formula & symmetry & system & measured & method & result \\
\hline
AgAlPt3O8 & R3m & -2% biaxial strain in the (0001) plane & - & GGA-PBEsol & a 5.984 Å; c-axis lattice parameter 14.47 Å; calculated density 9.415 g/cm^3; average nearest-neighbor distance 1.988 Å; shortest bond length from Al to its first coordination sphere 1.931 Å; d$_{max}$ from Al to its first coordination shell 2.159 Å \\
tetragonal CaCuO$_2$ & P4/mmm, tetragonal & - & a = 3.853, c = 3.177 Å (powder) & GGA-PBE & a 3.890 Å; c-axis lattice parameter 3.205 Å; calculated density 4.643 g/cm^3; average nearest-neighbor distance 2.089 Å \\
monoclinic HfSi$_2$N$_4$ & Cc, monoclinic & -2.4% uniaxial strain along [100] & - & GGA-PBE & a 6.119 Å; length of lattice vector b 9.738 Å; c-axis lattice parameter 5.730 Å; calculated density 6.400 g/cm^3; average nearest-neighbor distance 1.762 Å; shortest bond length from Si to its first coordination sphere 1.668 Å \\
hexagonal Nd$_2$Fe$_{12}$As$_4$P$_3$ & P$\bar{6}$, hexagonal & - & - & GGA-PBE & a 9.318 Å; c-axis lattice parameter 3.728 Å \\
monoclinic Mg$_7$ZnO$_8$ & P2/m, monoclinic & +3% biaxial strain in the (010) plane & - & GGA-PBE & a 5.371 Å; length of lattice vector b 2.976 Å; c-axis lattice parameter 10.29 Å; calculated density 3.728 g/cm^3; average nearest-neighbor distance 2.145 Å; shortest bond length from O to its first coordination sphere 2.134 Å \\
MgGaAlO4 & Imma & -2.4% uniaxial strain along [100] & - & GGA-PBEsol & a 5.640 Å; length of lattice vector b 5.850 Å; c-axis lattice parameter 8.374 Å; calculated density 4.448 g/cm^3; average nearest-neighbor distance 1.935 Å; shortest bond length from Al to its first coordination sphere 1.919 Å \\
cubic TiTaRu$_2$ & Fm$\bar{3}$m, cubic & - & - & GGA-PBE & a 6.258 Å; calculated density 11.68 g/cm^3; average nearest-neighbor distance 2.710 Å \\
Cd3B2Ge3C2 & P-6m2 & - & - & r²SCAN & a 3.601 Å; c-axis lattice parameter 13.91 Å; calculated density 6.386 g/cm^3; average nearest-neighbor distance 2.204 Å; shortest bond length from B to its first coordination sphere 2.175 Å; d$_{max}$ from B to its first coordination shell 2.175 Å \\
trigonal TiVMoN$_3$ & P3m1, trigonal & - & - & GGA-PBE & a 2.950 Å; c-axis lattice parameter 7.546 Å; calculated density 6.911 g/cm^3; average nearest-neighbor distance 2.093 Å; shortest bond length from V to its first coordination sphere 2.038 Å; d$_{max}$ from V to its first coordination shell 2.115 Å \\
trigonal Ga$_3$PAs$_2$ & P3m1, trigonal & - & - & DFT-LDA & a 3.917 Å; c-axis lattice parameter 9.599 Å; calculated density 5.077 g/cm^3; average nearest-neighbor distance 2.381 Å \\
orthorhombic Hf$_3$TiO$_8$ & Immm, orthorhombic & -3% uniaxial strain along [100] & - & GGA-PBEsol & a 6.088 Å; length of lattice vector b 6.801 Å; c-axis lattice parameter 6.787 Å; calculated density 8.406 g/cm^3; average nearest-neighbor distance 1.998 Å; shortest bond length from Ti to its first coordination sphere 1.948 Å \\
InSe & - & sheet & - & GGA-PBEsol & a 3.995 Å; average nearest-neighbor distance 2.640 Å; separation of the outermost nuclei along the surface normal 5.345 Å; shortest bond length from In to its first coordination sphere 2.640 Å; d$_{max}$ from In to its first coordination shell 2.776 Å \\
cubic Sr$_2$TiSnO$_6$ & Fm$\bar{3}$m, cubic & at 4.5 GPa & - & GGA-PBE & a 7.981 Å; calculated density 5.720 g/cm^3; average nearest-neighbor distance 2.132 Å; shortest bond length from O to its first coordination sphere 1.947 Å; d$_{max}$ from O to its first coordination shell 2.043 Å; volumetric change -2.687 % \\
BAlAsSb & P3m1 & - & - & GGA-PBEsol & a 3.761 Å; c-axis lattice parameter 6.688 Å; calculated density 4.752 g/cm^3; average nearest-neighbor distance 2.312 Å \\
tetragonal Cu$_2$S & - & +1% uniaxial strain along [110] & Cu2S (tetragonal, P41212): density = 5.93 g/cm³ (quenched high-pressure form, specific gravity); unstrained Cu2S (P43212): a = 3.996, c = 11.287 Å (diffraction) & r²SCAN & a 4.071 Å; c-axis lattice parameter 10.56 Å; calculated density 6.041 g/cm^3; average nearest-neighbor distance 2.275 Å; shortest bond length from Cu to its first coordination sphere 2.273 Å; d$_{max}$ from Cu to its first coordination shell 2.733 Å \\
tetragonal MnPdCo$_2$ & P4mm, tetragonal & -0.75% uniaxial strain along [001] & - & GGA-PBE & a 2.799 Å; c-axis lattice parameter 13.00 Å; calculated density 9.107 g/cm^3; average nearest-neighbor distance 2.516 Å; shortest bond length from Co to its first coordination sphere 2.410 Å; d$_{max}$ from Co to its first coordination shell 2.902 Å \\
monoclinic AuSbS$_2$ & C2/m, monoclinic & - & - & GGA-PBE & a 7.004 Å; length of lattice vector b 3.875 Å; c-axis lattice parameter 7.362 Å; calculated density 7.205 g/cm^3; average nearest-neighbor distance 2.641 Å; ∠(a, c) of the conventional cell 118.0 degrees \\
rhombohedral TiMo & R$\bar{3}$m, rhombohedral & at 6 GPa & - & GGA-PBEsol & a 2.965 Å; c-axis lattice parameter 11.97 Å; calculated density 7.860 g/cm^3; average nearest-neighbor distance 2.629 Å; average of the 12 shortest interatomic distances from the Ti site 2.797 Å \\
orthorhombic Pt$_3$Zn$_3$SnSb & Pmm2, orthorhombic & +0.75% biaxial strain in the (100) plane & - & GGA-PBE & a 4.826 Å; length of lattice vector b 6.191 Å; c-axis lattice parameter 4.689 Å; calculated density 12.11 g/cm^3; average nearest-neighbor distance 2.687 Å; shortest bond length from Sb to its first coordination sphere 2.709 Å \\
cubic Ca$_2$AlBiO$_6$ & Fm$\bar{3}$m, cubic & at 6 GPa & - & r²SCAN & a 7.749 Å; calculated density 5.883 g/cm^3; average nearest-neighbor distance 2.047 Å \\
rhombohedral Sb$_2$Se$_2$Te & R$\bar{3}$m, rhombohedral & - & a = 4.105 Å (tetradymite type) & rVV10 & a 4.221 Å; c-axis lattice parameter 29.22 Å; calculated density 5.844 g/cm^3; average nearest-neighbor distance 2.941 Å \\
orthorhombic AuCuSn$_2$ & Pnnm, orthorhombic & -2% uniaxial strain along [010] & - & r²SCAN & a 5.289 Å; length of lattice vector b 7.143 Å; c-axis lattice parameter 4.395 Å; calculated density 9.961 g/cm^3; average nearest-neighbor distance 2.692 Å; shortest bond length from Cu to its first coordination sphere 2.644 Å \\
Fe2AlB2 & Cmmm & - & a = 2.924, b = 11.033, c = 2.87 Å (polycrystal, on the paper's own axes) & GGA-PBE & a 2.918 Å; length of lattice vector b 11.04 Å; c-axis lattice parameter 2.867 Å; calculated density 5.764 g/cm^3; average nearest-neighbor distance 2.015 Å \\
Zn4SSeTe2 & P3m1 & - & - & GGA-PBEsol & a 4.085 Å; c-axis lattice parameter 13.40 Å; calculated density 5.382 g/cm^3; average nearest-neighbor distance 2.463 Å \\